First-principles data

Ar (Im-3m), at 2 GPa by PBEsol+D3 -> theoretical smallest direct gap 8.906 eV; vs experiment: Ar (Fm-3m) at ambient pressure: band gap 14.2 eV (exciton series limit in absorption and reflection)
Be3 Mg1 S3 Se1 (Pmm2), on the lattice of CdBe3S3Se by HSE -> theoretical smallest direct gap 3.852 eV
ordered In0.5Al0.5Te (Cm), +3% uniaxial strain along [100] by HSE -> theoretical smallest direct gap 1.007 eV, energy relative to the unstrained cell 3.528 meV/atom, uniaxial stress, positive in tension 1.161 GPa
Al4 As3 B2 N2 P1 (P1) by GGA-PBEsol (remark: doubtful: the gap is so narrow that the bands may be crossed or inverted) -> theoretical smallest direct gap 0.130 eV
Ba2 O8 P2 Sr1 (R-3m) by SOGGA -> theoretical smallest direct gap 5.379 eV
ordered In0.8Ga0.2N (I-4), +2.4% biaxial strain in the (001) plane by HSE12 -> theoretical smallest direct gap 1.059 eV, energy relative to the unstrained cell 8.479 meV/atom, mean in-plane stress, positive in tension 3.830 GPa; vs experiment: In0.8Ga0.2N (alloy, P63mc): band gap 0.98 eV (film, 10 K, photoluminescence)
C9H5N (P-1), at 0.5 GPa by RS-DDH -> theoretical smallest direct gap 5.141 eV
C8H10O4 (P21) by rVV10 -> theoretical smallest direct gap 4.669 eV
Cl2 H1 Y1 (P63/mmc), +1% uniaxial strain along [1-100], other dimensions held by DFT-LDA -> theoretical smallest direct gap 3.828 eV
Cu2 Pb1 Si1 Te4 (I222), on the lattice of BaCu2SiTe4 by HSE -> theoretical smallest direct gap 1.171 eV, median energy of the optical transitions 3.670 eV
ordered Zn0.5Hg0.5S0.5Se0.5 (P3m1), -4.5% biaxial strain in the (10-10) plane by GW (G0W0@r2SCAN) -> theoretical smallest direct gap 1.131 eV
C1 Cs1 F1 O3 Sr1 (P-6m2), -3% biaxial strain in the (11-20) plane by TASK -> theoretical smallest direct gap 7.150 eV